δ-yttrium dihydride (space group Fm-3m) / r²SCAN / V/N: 11.7 Å^3/atom [lab value: volume 11.71 Å³/atom (diffraction)]